tetragonal HgCd₄S₅ [I4̄m2, No. 119]; Stillinger-Weber (force field); mean atomic volume: 25 Å³ per atom
monoclinic ScYSi₂O₇ [C2, No. 5]; MACE-MPA-0 (machine-learned potential); mean atomic volume: 13 Å³ per atom
Pb4S3Te [P1]; DFT (PBE); mean atomic volume: 29 Å³ per atom
Sn2TiBiO6 [Fm-3m]; SevenNet-0 (machine-learned potential); mean atomic volume: 14 Å³ per atom
tetragonal NbTiN₂ [P4/mmm, No. 123], +2% uniaxial deformation along [100]; DFT (PBE); mean atomic volume: 10 Å³ per atom
orthorhombic MoW [Cmmm, No. 65], (100)-plane biaxial strain: -1%; EAM (force field); mean atomic volume: 16 Å³ per atom
Pd2BiSb [P-6m2]; SevenNet-0 (machine-learned potential); mean atomic volume: 22 Å³ per atom
strontiofluorite (SrF₂), (001)-plane biaxial strain: -2.25%; DFT (PBEsol); mean atomic volume: 16 Å³ per atom [measured: unstrained SrF2 (Fm-3m): volume = 16.26 Å³/atom (diffraction)]